Calculated properties

Calculations on A15 V3Ir in Pm-3n with rev-vdW-DF2 yield a formation energy per atom of -0.50 eV per atom. Calculations on NaBaP3O9 in P2_12_12_1 with r2SCAN0 yield a mean atomic volume of 13.9 Å3/atom. In the lab, it shows a volume of 14.02 Å³/atom (diffraction). Calculations on chromia in R-3c with vdW-DF3-opt2 (remark: in its own antiferromagnetic order) yield a magnetic moment per atom of 0.00 Bohr magnetons per atom. Calculations on FeB-type zirconium monosilicide with HSE yield a formation energy per atom of -1.04 eV per atom. Experiment gives it a formation enthalpy of -37 kcal/mol (FeB type, 298 K). Calculations on Ce15B8N25 in R-3c with r2SCAN+rVV10 yield a mean atomic volume of 12.5 Å3/atom. In experiments on it, the volume is 13.38 Å³/atom (diffraction). Calculations on wurtzite BeO in P63mc with revPBE (remark: the highest of several in any direction) yield a longitudinal-optical (LO) phonon frequency at the Brillouin zone center of 1053 cm^-1. Measurements on it find a zone-centre LO phonon of 1095 cm⁻¹ (wurtzite, single crystal, E1). With optB88-vdW, we obtain for delafossite cuprous ferrite (remark: without LO-TO splitting) a maximum zone-center phonon frequency (no LO-TO splitting) of 664 cm^-1. Experiment gives it a highest zone-centre phonon of 692.3 cm⁻¹ (rhombohedral delafossite, single crystal, Raman spectroscopy). Calculations on LiCa3OsO6 in R-3c with revPBE yield a mean atomic volume of 12.8 Å3/atom. As measured, LiCa3OsO6 (R-3c) has a volume of 12.17 Å³/atom (290 K, diffraction). With optB88-vdW, we obtain for scheelite strontium tungstate a cell parameter a of 5.441 angstrom and a lattice constant c of 11.985 angstrom. As measured, it has a = 5.4, c = 11.9 Å (tetragonal). With revPBE+D3, we obtain for Gd2CuO4 in I4/mmm a local spin moment on Gd of 6.78 Bohr magnetons and a local spin moment on Cu of 0.00 Bohr magnetons. With MS2, we obtain for cesium tin iodide in Pnma (remark: it relaxed far from the starting structure) a formation energy per atom of -1.00 eV per atom. With r²SCAN, we obtain for Na2CdGe2Se6 in Cc a mean atomic volume of 27.9 Å3/atom. In the lab, it shows a volume of 27.11 Å³/atom (296 K, diffraction). With r2SCAN+rVV10, we obtain for boron carbide in Cm a computed smallest direct band-gap energy Eg,dir of 3.46 eV. In the lab, B4C (R-3m) shows a band gap of 2.09 eV (boron carbide, exact stoichiometry not stated; later revised value). With r²SCAN, we obtain for wurtzite indium nitride an aggregate shear modulus of 56.7 GPa, an E_iso of 150 GPa, an isotropic Poisson ratio ν of 0.321, an elastic stiffness coefficient c11 of 224 GPa, an elastic stiffness coefficient c12 of 110 GPa and an elastic stiffness coefficient c13 of 91.5 GPa. Experimentally, it has a C12 of 104 GPa (298 K). Experimentally, InN (P63mc) has a C11 of 225 GPa (film, grazing-incidence inelastic x-ray scattering) and a C13 of 108 GPa (film, grazing-incidence inelastic x-ray scattering). With r2SCANh, we obtain for double perovskite strontium yttrium tantalate a formation energy per atom of -3.48 eV per atom. With rVV10, we obtain for skutterudite LaRu4P12 a cell parameter a of 8.195 angstrom. Experimentally, it has a = 8.056 Å (filled skutterudite, Sn flux grown). Calculations on mullite-type BiMn2O5 with PBE0 yield a mean atomic volume of 11.6 Å3/atom. In the lab, it shows a volume of 11.59 Å³/atom (diffraction). Calculations on RbPb2Cl5 in P2_1/c with HSE06+D3 yield a mean atomic volume of 27.4 Å3/atom. Calculations on Cr2SiO4 in Fddd with r2SCANh (remark: in its own antiferromagnetic order) yield a magnetic moment per atom of 0.00 Bohr magnetons per atom. With vdW-DF3-opt2, we obtain for α-tantalum hemicarbide in P-3m1 a formation energy per atom of -0.65 eV per atom. In the lab, Ta2C (P-3m1) shows a formation enthalpy of -48.5 kcal/mol (298 K). Calculations on 2H-tin disulfide in P-3m1 with PBE0 yield a high-frequency dielectric constant of 5.18. Experimentally, it has an electronic permittivity of 5.7 (along c, infrared reflectivity). Calculations on NaAsSe2 in Pbca with HSEsol yield a mean atomic volume of 26.0 Å3/atom. In the lab, it shows a volume of 26.13 Å³/atom (diffraction). With optB86b-vdW, we obtain for Be2C in Fm-3m an aggregate shear modulus of 233 GPa, an E_iso of 506 GPa, an isotropic Poisson ratio ν of 0.0844, an elastic stiffness coefficient c11 of 575 GPa, an elastic stiffness coefficient c12 of 16.7 GPa and an elastic stiffness coefficient c13 of 16.7 GPa. In experiments on it, the Young's modulus is 343 GPa (cubic, 293 K) and the Poisson's ratio is 0.1. Calculations on double perovskite lanthanum magnesium titanate with GGA-PBE yield a cell parameter a of 5.582 angstrom, a b lattice parameter of 5.655 angstrom and a unit cell parameter beta of 125.11 deg. Experiment gives it a = 5.564 Å (powder XRD, on the paper's own axes). With r2SCAN+rVV10, we obtain for Cs3Cu2I5 in Pnma an E_coh of 2.95 eV per atom. With r2SCANh, we obtain for rocksalt lithium iodide an elastic stiffness coefficient c33 of 35.2 GPa, an elastic stiffness coefficient c44 of 15.6 GPa and an elastic stiffness coefficient c66 of 15.6 GPa. Measurements on LiI (Fm-3m) find a C44 of 14.07 GPa (NaCl type, single crystal, 295 K). Calculations on strontium azide in Fddd with r2SCAN+D4 yield a cell parameter a of 6.120 angstrom, a b lattice parameter of 11.584 angstrom and a lattice constant c of 11.802 angstrom. When it is measured, a = 6.12, b = 11.546, c = 11.826 Å (single crystal, single-crystal X-ray diffraction, on the paper's own axes). Calculations on orthorhombic perovskite lanthanum indate with HSE yield a computed smallest direct band-gap energy Eg,dir of 4.34 eV. With vdW-DF2, we obtain for Ni3TeO6 in R3 a magnetic moment per atom of 0.20 Bohr magnetons per atom. Calculations on hexagonal Na3Sb in P63/mmc (on the r2SCAN+rVV10 structure) with B3LYP yield a computed smallest direct band-gap energy Eg,dir of 1.49 eV. Experiment gives Na3Sb (P63/mmc) a band gap of 1.1 eV (hexagonal, n-type photocathode). Calculations on pyrite-type manganese disulfide with B3LYP yield an aggregate shear modulus of 34.1 GPa, an E_iso of 86.0 GPa, an isotropic Poisson ratio ν of 0.261, an elastic stiffness coefficient c11 of 102 GPa, an elastic stiffness coefficient c12 of 38.7 GPa and an elastic stiffness coefficient c13 of 38.7 GPa. Calculations on Rh2FeSn in I4/mmm with DFT-LDA yield a formation energy per atom of -0.20 eV per atom.